vacancy-ordered double perovskite Cs2SnCl6 (space group Fm-3m), -3% biaxial strain in the (001) plane by rSCAN → calculated band gap 2.93 eV; vs experiment: unstrained Cs2SnCl6 (cubic vacancy-ordered perovskite, Fm-3m): optical gap = 4.4 eV (powder, optical absorption)
SbNbS4 (space group P-6m2, #187), +1% biaxial strain in the (0001) plane by PBE+D3(BJ) → calculated band gap 0.00 eV
PbBi (space group P-6m2) by WC → mean density of states in a window of roughly ±0.2 eV centred on EF 0.588 states/eV per atom, ⟨vF⟩ 10.91 10⁵ m/s
LiAuB2C2 (space group P-3m1, #164) by rev-vdW-DF2 → a-axis length 2.723 Å, c lattice constant 9.737 Å, volumetric mass density 6.628 g cm⁻³, average nearest-neighbor distance 1.888 Å